Calculated properties

According to GGA-PBEsol, Ti2Cr3Mo [R-3m] has an average DOS within approximately ±0.4 eV of the Fermi level of 0.698 states/eV per atom, a polycrystalline shear modulus in the Voigt-Reuss-Hill approximation of 73.45 GPa, a Young's modulus (Voigt–Reuss–Hill average) of 197.4 GPa, a maximum phonon frequency at Γ (simulation cell) of 412.1 cm^-1, a mixing energy relative to TiCr2 and TiMo2 in the Fd-3m structure of 22.85 meV/atom and a Poisson's ratio νH in the Hill approximation of 0.344.
At the HSE06 level, Zr4V3CrGe4 [C2/m] (at 10 GPa) shows an average DOS within approximately ±0.4 eV of the Fermi level of 0.319 states/eV per atom.
At the HISS level, Ti8Al2BiSb [P-1] shows an average DOS within approximately ±0.4 eV of the Fermi level of 0.561 states/eV per atom and a mixing energy relative to Ti4AlSb and Ti4AlBi in the C2/m structure of 1.645 meV/atom.
At the MS-PBEl level, Mg2Er [I4_1/amd] shows an average DOS within approximately ±0.4 eV of the Fermi level of 1.970 states/eV per atom, a spin polarisation near the Fermi level of -55.43 % and a largest single-site spin moment (m_max) of 2.592 Bohr magnetons. Experimentally, Mg2Er (P63/mmc) has an ordered moment of 7.6 μB (for Er, 3.7 K, neutron powder diffraction).
At the r²SCAN level, Cr5NiPt2N2 [I4/mmm] shows an average DOS within approximately ±0.4 eV of the Fermi level of 0.864 states/eV per atom, a spin polarisation near the Fermi level of 47.79 %, a maximum phonon frequency at Γ (simulation cell) of 588.3 cm^-1 and a largest single-site spin moment (m_max) of 2.448 Bohr magnetons.
At the r²SCAN level, HfTaW4C4 [P2/m] shows an average DOS within approximately ±0.4 eV of the Fermi level of 0.407 states/eV per atom, a polycrystalline shear modulus in the Voigt-Reuss-Hill approximation of 151.4 GPa, a Young's modulus (Voigt–Reuss–Hill average) of 392.7 GPa, a maximum phonon frequency at Γ (simulation cell) of 682.6 cm^-1, a mixing energy relative to HfW2C2 and TaW2C2 in the R-3m structure of -2.169 meV/atom and a Poisson's ratio νH in the Hill approximation of 0.297.
According to HSE06, ordered Ga1.5Al1.5N2As [P3m1] has an average DOS within approximately ±0.4 eV of the Fermi level of 0.081 states/eV per atom.
At the LDA level, Ru2CuPtO8 [Immm] shows an average DOS within approximately ±0.4 eV of the Fermi level of 0.644 states/eV per atom.
According to r²SCAN, WF5 [C2/c] has an average DOS within approximately ±0.4 eV of the Fermi level of 0.548 states/eV per atom.
At the BEEF-vdW level, Ag4O3 [I41/amd] shows an average DOS within approximately ±0.4 eV of the Fermi level of 0.442 states/eV per atom.
At the HSE06 level, Ta2WPtSe8 [P3m1] shows an average DOS within approximately ±0.4 eV of the Fermi level of 0.421 states/eV per atom.
According to r²SCAN-L, half-Heusler MgPtSb has an average DOS within approximately ±0.4 eV of the Fermi level of 0.432 states/eV per atom.
At the HSE06 level, Ti4WV3C4 [R3m] shows an average DOS within approximately ±0.4 eV of the Fermi level of 0.483 states/eV per atom.
At the r²SCAN+D3(BJ)-ATM level, CaAu2In [I4/mmm] shows an average DOS within approximately ±0.4 eV of the Fermi level of 0.349 states/eV per atom.
According to r²SCAN, BaCaNiSbO6 [F-43m] has an average DOS within approximately ±0.4 eV of the Fermi level of 0.161 states/eV per atom and a maximum phonon frequency at Γ (simulation cell) of 700.7 cm^-1.
According to GGA-PBEsol, CdSbAs [R3m] has an average DOS within approximately ±0.4 eV of the Fermi level of 0.393 states/eV per atom and a maximum phonon frequency at Γ (simulation cell) of 171.0 cm^-1.
At the vdW-DF-C09 level, ZrTe [P-6m2] shows an average DOS within approximately ±0.4 eV of the Fermi level of 0.267 states/eV per atom.
According to HSE06, ordered LaSc2In1.5Ga1.5 [I4/mmm] has an average DOS within approximately ±0.4 eV of the Fermi level of 0.469 states/eV per atom and a maximum phonon frequency at Γ (simulation cell) of 229.8 cm^-1.
At the r²SCAN level, BaCu2O3 [Cmmm] shows an average DOS within approximately ±0.4 eV of the Fermi level of 0.296 states/eV per atom.
According to r²SCAN, rocksalt TaO has an average DOS within approximately ±0.4 eV of the Fermi level of 0.620 states/eV per atom.
At the HISS level, FeGe2 [Fmmm] shows an average DOS within approximately ±0.4 eV of the Fermi level of 0.216 states/eV per atom and a largest single-site spin moment (m_max) of 2.784 Bohr magnetons. Experimentally, FeGe2 (I4/mcm) has an ordered moment of 1.2 μB (for Fe).
According to HSE06, V2Ru3Zn [P4/mmm] has an average DOS within approximately ±0.4 eV of the Fermi level of 0.419 states/eV per atom.
According to LDA+SOC, SnGe5P6 [Cm] has an average DOS within approximately ±0.4 eV of the Fermi level of 0.085 states/eV per atom.
At the r²SCAN+D4 level, AuCu3 [R-3m] shows an average DOS within approximately ±0.4 eV of the Fermi level of 0.257 states/eV per atom.
At the GGA-PBEsol level, MnGa4 [Im-3m] (P = 4 GPa) shows an average DOS within approximately ±0.4 eV of the Fermi level of 0.417 states/eV per atom, a maximum phonon frequency at Γ (simulation cell) of 371.6 cm^-1 and a largest single-site spin moment (m_max) of 0.938 Bohr magnetons. When MnGa4 (Im-3m) is measured, the ordered moment is 0.8 μB (for Mn, at 1.5 K, by neutron powder diffraction, on a polycrystal).
At the GGA-PBEsol level, AlB2-type TiB2 [P6/mmm] shows an average DOS within approximately ±0.4 eV of the Fermi level of 0.139 states/eV per atom, a free-carrier plasma energy in the ab plane of 3.694 eV, a ⟨ρλ⟩ (orientational average) of 22.94 10⁻¹⁶ Ω m², a product of resistivity and electron mean free path in the ab plane of 21.07 10⁻¹⁶ Ω m² and a ρλ along the c-axis of 27.87 10⁻¹⁶ Ω m².
At the LDA level, ZrPt2Ni [P4/mmm] shows an average DOS within approximately ±0.4 eV of the Fermi level of 0.382 states/eV per atom.
According to GGA-PBEsol, PdSn [Pnma] has an average DOS within approximately ±0.4 eV of the Fermi level of 0.263 states/eV per atom.
At the GGA-PBEsol level, Nb11Ni [Immm] shows an average DOS within approximately ±0.4 eV of the Fermi level of 1.078 states/eV per atom, a polycrystalline shear modulus in the Voigt-Reuss-Hill approximation of 37.09 GPa, a Young's modulus (Voigt–Reuss–Hill average) of 104.3 GPa, a Poisson's ratio νH in the Hill approximation of 0.406, an aggregate compressional wave velocity VP of 5.144 km/s and a vt (polycrystal) of 2.048 km/s.
According to GGA-PBEsol, ZrTi [P-3m1] (2 + 2 superlattice) has an average DOS within approximately ±0.4 eV of the Fermi level of 1.291 states/eV per atom, an unscreened plasma energy averaged over polarisation directions of 3.260 eV, a free-carrier plasma energy in the ab plane of 3.494 eV, a c-axis unscreened plasma energy of 2.730 eV, a ⟨ρλ⟩ (orientational average) of 16.04 10⁻¹⁶ Ω m² and a product of resistivity and electron mean free path in the ab plane of 14.45 10⁻¹⁶ Ω m².
At the r²SCAN level, PtZn2Al [P4/mmm] shows an average DOS within approximately ±0.4 eV of the Fermi level of 0.242 states/eV per atom.
At the r²SCAN+rVV10 level, Mg4Co3PtSb4 [P-43m] shows an average DOS within approximately ±0.4 eV of the Fermi level of 0.734 states/eV per atom.